HISS gives the (001) filled beta-Mn-type Mo3NPt2 surface (3.4 Å film) a theoretical bandgap of 0.0 eV. HSE06 gives TiZn2 Laves phase a theoretical bandgap of 0.0 eV. WC predicts that the (100) Mo6Nb2W surface (C2/m, #12) (12.1 Å film) has a theoretical bandgap of 0.0 eV. HSE06 predicts that a thin (010)-oriented layer of Hf3In2PdPt2Zn (about 13 Å thick ({10-10} on the underlying hexagonal axes), with Tl for the outermost In) has a theoretical bandgap of 0.0 eV. HSE06 predicts that huanzalaite (MgO4W) has a theoretical bandgap of 4.9 eV. Experiment gives MgO4W (P2/c) a band gap of 4.06 eV (wolframite, monoclinic). HSE06 gives a thin (110)-oriented layer of IrSr2 (about 8 Å thick, with Pt for the outermost Ir) a theoretical bandgap of 0.0 eV. PBEsol gives the (010) surface of La2WMoC3 (Cm) (3.4 Å film) a theoretical bandgap of 0.0 eV. HISS predicts that the (001) AlNi8 surface (I4/mmm, #139) (3.5 Å film) has a theoretical bandgap of 0.0 eV. sX-LDA predicts that the (100) CN2Na2 surface (C2/m, #12) (11.8 Å film) has a theoretical bandgap of 2.9 eV. vdW-DF2 gives MoRu2Ni (Imm2) a theoretical bandgap of 0.0 eV. HSE06 gives Sc3Ti3Zn7 (R3m, #160) a theoretical bandgap of 0.0 eV. HSE06 gives the (010) As3B2In2Sb surface (Cm, #8) (7.4 Å film) a theoretical bandgap of 0.8 eV. PBEsol gives the (110) CuLa3O6 surface (P2/m, #10) (12.6 Å film) a theoretical bandgap of 0.7 eV. HSE06 predicts that a (100) film of InBiS2 (about 12 Å thick (on the ordered crystal's own axes), with O for the outermost S) has a theoretical bandgap of 0.0 eV. HSE06 predicts that AlCsH2 (Cmcm, #63) has a theoretical bandgap of 1.4 eV. HSE06 predicts that a thin (10-10)-oriented layer of Hf6Sn2Zn (about 13 Å thick (on the ordered crystal's own axes), with Pb for the outermost Sn) has a theoretical bandgap of 0.0 eV. HSE06 gives the (100) AgW surface (Cmme, #67) (9.4 Å film) a theoretical bandgap of 0.0 eV. PBEsol predicts that paolovite (Pd2Sn) has a theoretical bandgap of 0.0 eV. When it is measured, the band gap is 0 eV (C37, a metal, no gap). HISS predicts that Ni6PdPt3 (Pm, #6) has a theoretical bandgap of 0.0 eV. r2SCAN gives the (110) HgS3Zn2 surface (P21, #4) (11.4 Å film) a theoretical bandgap of 2.0 eV. r2SCAN gives InLa2Rh2 (Cmce, #64) a theoretical bandgap of 0.0 eV. HSE06 gives the (110) BaCaZn surface (P4/nmm, #129) (10.9 Å film) a theoretical bandgap of 0.0 eV. HSE06 gives the (101) Al2BaTe4 surface (P4/nbm, #125) (7.8 Å film) a theoretical bandgap of 2.7 eV. HSE06 predicts that the (101) surface of ThCuPO (P4/nmm) (10.5 Å film) has a theoretical bandgap of 0.0 eV.